Computed values

- WMoGe2Si2 [Amm2], biaxially strained by +3% in the (001) plane, cell otherwise fixed: r2SCAN meta-GGA (remark: doubtful) electronic DOS in a window of about ±0.2 eV centered on the Fermi energy 0.100 states/eV per atom
- orthorhombic Cu2GeSe3, biaxially strained by +0.5% in the (001) plane: WC electronic DOS in a window of about ±0.2 eV centered on the Fermi energy 0.158 states/eV per atom
- Ta2W3CN4 [Amm2], -0.5% axial strain in the [001] direction: DFT (PBEsol) electronic DOS in a window of about ±0.2 eV centered on the Fermi energy 0.326 states/eV per atom, E(ε) − E(0) 0.489 meV per atom, axial stress under uniaxial loading (tensile positive) -3.038 GPa
- BaSrIrO4 [I4mm]: DFT (PBE) electronic DOS in a window of about ±0.2 eV centered on the Fermi energy 0.564 states/eV per atom, degree of spin polarisation around EF -6.17 %
- TaRhIrCo [Pmmm]: revPBE electronic DOS in a window of about ±0.2 eV centered on the Fermi energy 0.622 states/eV per atom, average electron speed at the Fermi level 4.010 10⁵ m/s
- Co2Ni2As3P [Pmm2], P = 20 GPa: DFT (PBEsol) electronic DOS in a window of about ±0.2 eV centered on the Fermi energy 0.539 states/eV per atom
- Ta2CrB2 [P4/mbm]: DFT (PBE) electronic DOS in a window of about ±0.2 eV centered on the Fermi energy 0.301 states/eV per atom
- SnWSe4 [P2/m], P = 2 GPa: rev-vdW-DF2 electronic DOS in a window of about ±0.2 eV centered on the Fermi energy 0.400 states/eV per atom
- PtPbCSn [P3m1], P = 12 GPa: DFT (PBEsol) electronic DOS in a window of about ±0.2 eV centered on the Fermi energy 0.387 states/eV per atom
- bcc In: DFT (PBE) electronic DOS in a window of about ±0.2 eV centered on the Fermi energy 0.489 states/eV per atom, average electron speed at the Fermi level 13.73 10⁵ m/s, C11 34.24 GPa, C12 34.18 GPa, C44 9.02 GPa
- Na2AgBiSb2 [P-4m2]: DFT (PBEsol) (remark: doubtful) electronic DOS in a window of about ±0.2 eV centered on the Fermi energy 0.060 states/eV per atom
- Li2NbOsS6 [R-3]: DFT (PBEsol) electronic DOS in a window of about ±0.2 eV centered on the Fermi energy 0.716 states/eV per atom
- Ge2Si3C3Sn2 [R3m]: DFT-LDA electronic DOS in a window of about ±0.2 eV centered on the Fermi energy 0.120 states/eV per atom
- Zr2CN [P4/mmm]: revPBE electronic DOS in a window of about ±0.2 eV centered on the Fermi energy 0.249 states/eV per atom, average electron speed at the Fermi level 8.016 10⁵ m/s
- Hf3VCN3 [Amm2], +4.5% shear strain between [010] and [001]: PBE+rVV10L electronic DOS in a window of about ±0.2 eV centered on the Fermi energy 0.366 states/eV per atom, degree of spin polarisation around EF 13.17 %, largest atomic spin magnetic moment 0.941 Bohr magnetons
- Ta2V3CN4 [P3m1]: r2SCAN meta-GGA electronic DOS in a window of about ±0.2 eV centered on the Fermi energy 0.345 states/eV per atom
- SnCuO2 [P4mm]: r2SCAN+rVV10 electronic DOS in a window of about ±0.2 eV centered on the Fermi energy 0.381 states/eV per atom, average electron speed at the Fermi level 3.756 10⁵ m/s
- RuNi [P4/mmm]: PW91 electronic DOS in a window of about ±0.2 eV centered on the Fermi energy 1.338 states/eV per atom, average electron speed at the Fermi level 3.763 10⁵ m/s
- Ta2Ga [P63/mmc]: DFT (PBEsol) electronic DOS in a window of about ±0.2 eV centered on the Fermi energy 0.717 states/eV per atom
- Li3MoI6 [Fm-3m], P = 15 GPa: r2SCAN+rVV10 electronic DOS in a window of about ±0.2 eV centered on the Fermi energy 0.534 states/eV per atom
- Au4InBi [P-6m2], P = 8 GPa: DFT (PBEsol) electronic DOS in a window of about ±0.2 eV centered on the Fermi energy 0.342 states/eV per atom
- ZrTaGe2 [Pmm2], P = 5 GPa: MS2 electronic DOS in a window of about ±0.2 eV centered on the Fermi energy 0.439 states/eV per atom
- La2MnTiO6 [Fm-3m]: DFT (PBEsol) electronic DOS in a window of about ±0.2 eV centered on the Fermi energy 0.294 states/eV per atom, degree of spin polarisation around EF -95.84 %, largest atomic spin magnetic moment 1.161 Bohr magnetons
- NiSi2 [Fm-3m], +1.2% uniaxial strain along [001]: LAK electronic DOS in a window of about ±0.2 eV centered on the Fermi energy 0.271 states/eV per atom, average electron speed at the Fermi level 6.643 10⁵ m/s, E(ε) − E(0) 0.521 meV per atom, axial stress under uniaxial loading (tensile positive) 0.994 GPa
- Ni [Im-3m]: DFT (PBEsol) electronic DOS in a window of about ±0.2 eV centered on the Fermi energy 1.672 states/eV per atom, average electron speed at the Fermi level 2.652 10⁵ m/s, degree of spin polarisation around EF -62.43 %, largest atomic spin magnetic moment 0.551 Bohr magnetons; vs expt.: Ni (Fm-3m): ordered moment = 0.62 μB (for Ni, neutron scattering)
- CuAl3 [R-3m]: DFT (PBEsol) electronic DOS in a window of about ±0.2 eV centered on the Fermi energy 0.361 states/eV per atom
- TiTaSi2 [P-6m2], +1.12% shear deformation between [11-20] and [0001]: rev-vdW-DF2 electronic DOS in a window of about ±0.2 eV centered on the Fermi energy 0.446 states/eV per atom, average electron speed at the Fermi level 6.236 10⁵ m/s, E(ε) − E(0) 0.702 meV per atom, σ_shear 1.293 GPa
- TiPb2TaO6 [Pmm2]: r2SCAN meta-GGA electronic DOS in a window of about ±0.2 eV centered on the Fermi energy 0.311 states/eV per atom
- CuInTe2 [C2/m]: LDA (VWN) electronic DOS in a window of about ±0.2 eV centered on the Fermi energy 0.664 states/eV per atom, average electron speed at the Fermi level 5.832 10⁵ m/s
- Co2NiAl6 [P-3m1], on the lattice of Co2NiSi6: vdW-DF-cx electronic DOS in a window of about ±0.2 eV centered on the Fermi energy 0.522 states/eV per atom
- AgCu [P3m1], biaxially strained by -2.25% in the (11-20) plane: DFT-LDA electronic DOS in a window of about ±0.2 eV centered on the Fermi energy 0.269 states/eV per atom, average electron speed at the Fermi level 11.39 10⁵ m/s, mean in-plane stress (negative in compression) -3.065 GPa
- Zn3SSe2 [Immm]: rev-vdW-DF2 electronic DOS in a window of about ±0.2 eV centered on the Fermi energy 0.237 states/eV per atom